First-principles data

With DFT-r2SCAN, we obtain for Lu₄S (No. 166) (on the lattice of Sc4S) (remark: without LO-TO splitting) a highest Γ-point phonon frequency of 352 cm⁻¹.
Calculations on FePtNi₂ (No. 123) with DFT-HSE06 (remark: without LO-TO splitting) yield a highest Γ-point phonon frequency of 259 cm⁻¹.
Calculations on Au₂BrI (No. 113) (-1% uniaxial strain along [110]) with r²SCAN+D3(BJ) (remark: without LO-TO splitting) yield a highest Γ-point phonon frequency of 227 cm⁻¹.
With PET-OMat-S (machine-learned potential), we obtain for zirconium monotelluride (No. 129) (remark: without LO-TO splitting) a highest Γ-point phonon frequency of 198 cm⁻¹.
With DFT-PBEsol, we obtain for Al₅P₃As₂ (No. 44) (remark: without LO-TO splitting) a highest Γ-point phonon frequency of 437 cm⁻¹.
Calculations on EuNiGe₃ (No. 107) with DFT-PBEsol (remark: without LO-TO splitting) yield a highest Γ-point phonon frequency of 270 cm⁻¹.
With DFT-r2SCAN, we obtain for TiO2 (Pna21) (-1% uniaxial strain along [010]) (remark: without LO-TO splitting) a highest Γ-point phonon frequency of 1010 cm⁻¹. Measurements on unstrained TiO2 (rutile, P42/mnm) find a highest zone-centre phonon of 826 cm⁻¹ (single crystal, B2g mode).
Calculations on Sc₆SbAs₂Se₃ (No. 12) with PET-OMat-S (machine-learned potential) (remark: without LO-TO splitting) yield a highest Γ-point phonon frequency of 281 cm⁻¹.
With DFT-r2SCAN, we obtain for ZrCdGa2 (P4/mmm) (remark: without LO-TO splitting) a highest Γ-point phonon frequency of 213 cm⁻¹.
Calculations on Na₃AuSe₂ (No. 167) (on the lattice of Na3AuS2) with DFT-r2SCAN (remark: without LO-TO splitting) yield a highest Γ-point phonon frequency of 267 cm⁻¹.
With rigid-ion Morse (force field), we obtain for calcium zirconate (No. 161) (remark: without LO-TO splitting) a highest Γ-point phonon frequency of 905 cm⁻¹.
Calculations on NaICl₂ (No. 15) (+2% biaxial strain in the (001) plane) with DFT-HSE06 (remark: without LO-TO splitting) yield a highest Γ-point phonon frequency of 270 cm⁻¹.
Calculations on SnSi₄C₅ (No. 160) with DFT-r2SCAN (remark: without LO-TO splitting) yield a highest Γ-point phonon frequency of 944 cm⁻¹.
With r²SCAN+D3(BJ), we obtain for RuNO2F6 (Cmmm) (at 6 GPa) (remark: without LO-TO splitting) a highest Γ-point phonon frequency of 2464 cm⁻¹.
With SG4, we obtain for Ag₂CdGeSeTe₃ (No. 8) (+2% uniaxial strain along [100], other dimensions held) (remark: without LO-TO splitting) a highest Γ-point phonon frequency of 231 cm⁻¹.
Calculations on Ir₆Zn₃ZrAl₂ (No. 71) (-0.75% biaxial strain in the (100) plane) with DFT-r2SCAN (remark: without LO-TO splitting) yield a highest Γ-point phonon frequency of 342 cm⁻¹.
With DFT-PBEsol, we obtain for Ba₂TiTaO₆ (No. 123) (remark: without LO-TO splitting) a highest Γ-point phonon frequency of 689 cm⁻¹.
Calculations on FeAlGe (P4/nmm) (+4.5% shear strain between [110] and [001]) with DFT-HSE06 (remark: without LO-TO splitting) yield a highest Γ-point phonon frequency of 378 cm⁻¹.
Calculations on potassium azide (No. 166) with DFT-PBEsol (remark: without LO-TO splitting) yield a highest Γ-point phonon frequency of 2171 cm⁻¹. Experiment gives KN3 (I4/mcm) a highest zone-centre phonon of 2002 cm⁻¹ (infrared).
Calculations on SnMoS₂Te₂ (No. 187) with rVV10 (remark: without LO-TO splitting) yield a highest Γ-point phonon frequency of 317 cm⁻¹.
Calculations on LaAuZnGa2 (I-4m2) with DFT-HSE06 (remark: without LO-TO splitting) yield a highest Γ-point phonon frequency of 228 cm⁻¹.
Calculations on Cs₂SnClBr₅ (No. 107) with PET-OMAD-S+D3(BJ) (machine-learned potential) (remark: without LO-TO splitting) yield a highest Γ-point phonon frequency of 273 cm⁻¹.
With DFT-r2SCAN, we obtain for ScBiSbInO₆ (No. 146) (at 4 GPa) (remark: without LO-TO splitting) a highest Γ-point phonon frequency of 692 cm⁻¹.
Calculations on CsFeF6 (R-3m) with DFT-r2SCAN (remark: without LO-TO splitting) yield a highest Γ-point phonon frequency of 682 cm⁻¹.
Calculations on YNiAgZn (No. 160) with SevenNet-l3i5 (machine-learned potential) (remark: without LO-TO splitting) yield a highest Γ-point phonon frequency of 189 cm⁻¹.
Calculations on ZrTiMoCu (No. 216) with EAM (force field) (remark: without LO-TO splitting) yield a highest Γ-point phonon frequency of 226 cm⁻¹.
With PET-OMat-S (machine-learned potential), we obtain for La₃CuN (No. 123) (remark: without LO-TO splitting) a highest Γ-point phonon frequency of 336 cm⁻¹.
With DFT-PBEsol, we obtain for Ba2PtH4 (I4/mmm) (remark: without LO-TO splitting) a highest Γ-point phonon frequency of 1968 cm⁻¹.
With DFT-PBEsol, we obtain for Cd₅S₄Se (No. 82) (remark: without LO-TO splitting) a highest Γ-point phonon frequency of 289 cm⁻¹.
With DFT-PBEsol, we obtain for FeNiP (P-62m) (remark: without LO-TO splitting) a highest Γ-point phonon frequency of 444 cm⁻¹.
With DFT-HSE06, we obtain for VTl₂F₄ (No. 139) (remark: without LO-TO splitting) a highest Γ-point phonon frequency of 431 cm⁻¹.
Calculations on SrBeSbH (No. 156) with AM05 (remark: without LO-TO splitting) yield a highest Γ-point phonon frequency of 1452 cm⁻¹.